compound & space group & theory & volume [Å³/atom] & experiment \\
\hline
CuTeF6 & P-1 & r²SCAN & 14 & - \\
YAg2Zn & Cmcm & r²SCAN & 20 & - \\
TlPdPaSe$_3$ & No. 63 & r²SCAN+rVV10 & 25 & - \\
Sc₂VGaC & P4/mmm & r²SCAN & 16 & - \\
Ir2CuB & Cmcm & r²SCAN & 12 & - \\
KEu$_2$MoO$_6$ & No. 12 & r²SCAN & 15 & - \\
Ba4SrBr10 & I4/m & r²SCAN+rVV10 & 37 & - \\
Na$_3$PO$_4$·3H$_2$O & No. 146 & r²SCAN & 9 & - \\
Cs4TcSiS6 & P1 & r²SCAN+rVV10 & 33 & - \\
Ca(O$_2$)Cl$_2$ & No. 12 & r²SCAN+rVV10 & 24 & Ca(O2)Cl2 (Ccce): volume 10.39 Å³/atom (diffraction) \\
PbSeBr$_6$ & No. 148 & r²SCAN+rVV10 & 31 & - \\
PaTiO4 & P2/c & r²SCAN & 12 & - \\